Simulation summary

- CaTiO<sub>3</sub> (calcium titanate) (P4mm), constrained to the SrTiO<sub>3</sub> lattice: r²SCAN (remark: without LO-TO splitting) highest Γ-point phonon frequency 636 cm-1
- InS (indium monosulfide) (C2/m), ε<sub>biax</sub> = +3% in the (010) plane, all other strains zero: CHGNet 0.3.0+D3(BJ) (machine-learned potential) (remark: doubtful: it relaxed to a cell whose proportions differ from the given one's by over 8%; without LO-TO splitting) highest Γ-point phonon frequency 176 cm-1 [experiment: unstrained InS (Pnnm): highest zone-centre phonon = 317.6 cm⁻¹ (single crystal, 300 K, Raman scattering)]
- InGaAlAs<sub>3</sub> (P3m1), under uniaxial strain of -0.75% in the [11-20] direction: GFN1-xTB (tight binding) (remark: without LO-TO splitting) highest Γ-point phonon frequency 327 cm-1
- Cu3AgCl4 (P-43m): GFN1-xTB (tight binding) (remark: without LO-TO splitting) highest Γ-point phonon frequency 246 cm-1
- fluorite-type CoSi2 (Fm-3m), +2.4% biaxial strain in the (001) plane: GFN1-xTB (tight binding) (remark: without LO-TO splitting) highest Γ-point phonon frequency 345 cm-1
- β-tridymite SiO2 (P63/mmc), +1.6% uniaxial strain along [0001]: non-SCC DFTB (tight binding) (remark: without LO-TO splitting) highest Γ-point phonon frequency 1267 cm-1 [experiment: unstrained SiO2 (rutile (stishovite), P42/mnm): highest zone-centre phonon = 967 cm⁻¹ (Raman scattering)]
- CuIn<sub>4</sub> (I4/mmm): SevenNet-l3i5 (machine-learned potential) (remark: without LO-TO splitting) highest Γ-point phonon frequency 114 cm-1
- V<sub>4</sub>S<sub>7</sub>Se (R3m): SevenNet-l3i5 (machine-learned potential) (remark: without LO-TO splitting) highest Γ-point phonon frequency 386 cm-1
- InAlPSb (P3m1): r²SCAN (remark: without LO-TO splitting) highest Γ-point phonon frequency 334 cm-1
- TaRuCoAl (P4mm), at 6 GPa: MACE-MPA-0 (machine-learned potential) (remark: without LO-TO splitting) highest Γ-point phonon frequency 358 cm-1
- LiBi (P4/mmm), +1.6% uniaxial strain along [100]: MACE-MPA-0 (machine-learned potential) (remark: without LO-TO splitting) highest Γ-point phonon frequency 237 cm-1
- AuAlC<sub>2</sub>O<sub>6</sub> (R-3): MACE-MPA-0 (machine-learned potential) (remark: doubtful: it relaxed to a cell whose proportions differ from the given one's by over 8%; without LO-TO splitting) highest Γ-point phonon frequency 1353 cm-1
- 1T-PtSe2 (P-3m1), at 1 GPa: vdW-DF-cx (remark: without LO-TO splitting) highest Γ-point phonon frequency 223 cm-1
- NaLi7O4 (P-43m): PBE (remark: without LO-TO splitting) highest Γ-point phonon frequency 653 cm-1
- CSi3O8 (Cmmm): PBEsol (remark: without LO-TO splitting) highest Γ-point phonon frequency 959 cm-1
- TiZr<sub>2</sub>NbSi<sub>4</sub> (Pmmm): PET-OMAD-S (machine-learned potential) (remark: without LO-TO splitting) highest Γ-point phonon frequency 367 cm-1
- zinc-blende ZnS, ε<sub>biax</sub> = +1% in the (111) plane: PET-OMAD-S+D3(BJ) (machine-learned potential) (remark: without LO-TO splitting) highest Γ-point phonon frequency 288 cm-1 [experiment: unstrained ZnS (F-43m): highest zone-centre phonon = 278 cm⁻¹ (at 16 K, by Raman scattering)]
- gamma-InSe (R3m), -2% uniaxial strain along [0001]: LDA (remark: without LO-TO splitting) highest Γ-point phonon frequency 229 cm-1 [experiment: unstrained InSe (gamma (layered), R3m): highest zone-centre phonon = 227 cm⁻¹ (Raman)]
- InTe (indium monotelluride) (P6<sub>3</sub>/mmc): revPBE+D3(BJ) (remark: without LO-TO splitting) highest Γ-point phonon frequency 212 cm-1
- In<sub>3</sub>PAs<sub>2</sub> (Imm2): r2SCAN+rVV10 (remark: without LO-TO splitting) highest Γ-point phonon frequency 315 cm-1
- wurtzite AlN (P63mc), +2.4% biaxial strain in the (11-20) plane: PBE+D3(BJ) (remark: without LO-TO splitting) highest Γ-point phonon frequency 691 cm-1 [experiment: AlN (F-43m): highest zone-centre phonon = 646 cm⁻¹ (film, infrared spectroscopic ellipsometry)]
- Al<sub>3</sub>PAs<sub>2</sub> (Imm2): PET-OMAD-S (machine-learned potential) (remark: without LO-TO splitting) highest Γ-point phonon frequency 413 cm-1
- TaWMoS6, sheet, +1.2% biaxial strain in its plane: PET-OMAD-S (machine-learned potential) (remark: without LO-TO splitting) highest Γ-point phonon frequency 428 cm-1
- Sn<sub>2</sub>GeSi<sub>5</sub> (Cm): GFN1-xTB (tight binding) (remark: without LO-TO splitting) highest Γ-point phonon frequency 458 cm-1
- HgZnSSe (P3m1): Stillinger-Weber (force field) (remark: without LO-TO splitting) highest Γ-point phonon frequency 409 cm-1
- Sn<sub>3</sub>SSe<sub>2</sub> (P-3m1): CHGNet 0.3.0 (machine-learned potential) (remark: without LO-TO splitting) highest Γ-point phonon frequency 139 cm-1
- In<sub>4</sub>PAs<sub>3</sub> (Cmm2), ε<sub>biax</sub> = +3.6% in the (100) plane: PBE (remark: without LO-TO splitting) highest Γ-point phonon frequency 272 cm-1
- SbB<sub>2</sub>N<sub>3</sub> (P6<sub>3</sub>/mcm): LDA (remark: without LO-TO splitting) highest Γ-point phonon frequency 1198 cm-1
- NiBr<sub>2</sub> (nickel bromide) (P4<sub>2</sub>/mnm): rev-vdW-DF2 (remark: doubtful; without LO-TO splitting) highest Γ-point phonon frequency 227 cm-1
- Li<sub>2</sub>Mn<sub>3</sub>VO<sub>8</sub> (C2/m): PET-OMat-S (machine-learned potential) (remark: without LO-TO splitting) highest Γ-point phonon frequency 648 cm-1
- TiMnO4 (Cmmm): PET-OMat-S (machine-learned potential) (remark: without LO-TO splitting) highest Γ-point phonon frequency 740 cm-1
- GaAl<sub>3</sub>N<sub>4</sub> (Pm), ε<sub>biax</sub> = -1% in the (010) plane: r²SCAN (remark: without LO-TO splitting) highest Γ-point phonon frequency 760 cm-1